Simulation summary

Task: estimate the r2SCAN+rVV10 result for PaIn2SrCl8 in Pmmm, No. 47.
Answer: volume per atom 29 Å³/atom

Task: estimate the r2SCAN+rVV10 result for ULaSe4 in C2/m, No. 12.
Answer: volume per atom 31 Å³/atom

Task: estimate the r2SCAN+rVV10 result for In2Ca3Br8 in C2/m, No. 12.
Answer: volume per atom 36 Å³/atom

Q: What does DFT-r2SCAN give for GaZn2Mg2Ca5 in P4/mbm, No. 127?
A: The volume per atom is 28 Å³/atom.

Task: estimate the r2SCAN+rVV10 result for YTeO6N in Cmce, No. 64.
Answer: volume per atom 14 Å³/atom

Q: What does DFT-r2SCAN give for PdSc2O in C2/m, No. 12?
A: The volume per atom is 17 Å³/atom.

Q: What does DFT-r2SCAN give for Pt3Pd12Mn in P4/mmm, No. 123?
A: The volume per atom is 15 Å³/atom.

Task: estimate the DFT-r2SCAN result for In2Ba13 in P-1, No. 2.
Answer: volume per atom 58 Å³/atom

Task: estimate the DFT-r2SCAN result for FeBaNaH6 in F-43m, No. 216.
Answer: volume per atom 12 Å³/atom

Q: What does DFT-r2SCAN give for Cr3FeRh6 in P21/m?
A: The volume per atom is 13 Å³/atom.

Task: estimate the DFT-r2SCAN result for monoclinic Pm2O3.
Answer: volume per atom 15 Å³/atom

Task: estimate the DFT-r2SCAN result for Na3AsF6 in P21/c, No. 14.
Answer: volume per atom 13 Å³/atom

Q: What does DFT-r2SCAN give for AlRu4Ta3 in P4/mmm, No. 123?
A: The volume per atom is 15 Å³/atom.

Q: What does DFT-r2SCAN give for Y2Ni4In3 in Cmce?
A: The volume per atom is 18 Å³/atom.

Q: What does DFT-r2SCAN give for La3Ru in Pnma?
A: The volume per atom is 31 Å³/atom.

Q: What does DFT-r2SCAN give for InRhHf2 in P4/mmm, No. 123?
A: The volume per atom is 19 Å³/atom.

Q: What does DFT-r2SCAN give for Pd4Si in Fdd2, No. 43?
A: The volume per atom is 15 Å³/atom.

Q: What does DFT-r2SCAN give for CaScP in I4/mmm?
A: The volume per atom is 22 Å³/atom.

Task: estimate the r2SCAN+U result for Nb2TiSr3O9 in P-3m1, No. 164.
Answer: volume per atom 13 Å³/atom

Task: estimate the DFT-r2SCAN result for InCuZr in P63mc, No. 186.
Answer: volume per atom 19 Å³/atom

Q: What does DFT-r2SCAN give for Ga2Pt2Ti in Pmmn, No. 59?
A: The volume per atom is 17 Å³/atom.

Q: What does r2SCAN+rVV10 give for Sn2InBiSe5 in Cmc21, No. 36?
A: The volume per atom is 28 Å³/atom.

Q: What does DFT-r2SCAN give for Ce2CmN3 in Immm, No. 71?
A: The volume per atom is 16 Å³/atom.

Q: What does DFT-r2SCAN give for Rb6Ge2O7 in P21/c?
A: The volume per atom is 20 Å³/atom.

Q: What does DFT-r2SCAN give for SnRhSc2 in P4/mmm, No. 123?
A: The volume per atom is 20 Å³/atom.

Task: estimate the r2SCAN+U result for FeLi2F6 in P42/mnm, No. 136.
Answer: volume per atom 10 Å³/atom

Q: What does DFT-r2SCAN give for Nd2(C2O4)(HPO3)2·4H2O in P-1, No. 2?
A: The volume per atom is 11 Å³/atom.
In experiments on Nd2(C2O4)(HPO3)2·4H2O (P-1), the volume is 11.29 Å³/atom (296 K, diffraction).

Q: What does DFT-r2SCAN give for Cu2KCs3F9 in P-3m1, No. 164?
A: The volume per atom is 17 Å³/atom.

Q: What does DFT-r2SCAN give for Pt4Pd in Immm, No. 71?
A: The volume per atom is 15 Å³/atom.

Q: What does r2SCAN+rVV10 give for C13H12Cl2N2OZn in P-1, No. 2?
A: The volume per atom is 11 Å³/atom.
Experimentally, it has a volume of 11.85 Å³/atom (293 K, diffraction).

Q: What does r2SCAN+U give for CeLaO2Cl2 in P4mm, No. 99?
A: The volume per atom is 19 Å³/atom.

Task: estimate the DFT-r2SCAN result for Zn2Ba5 in C2/c, No. 15.
Answer: volume per atom 48 Å³/atom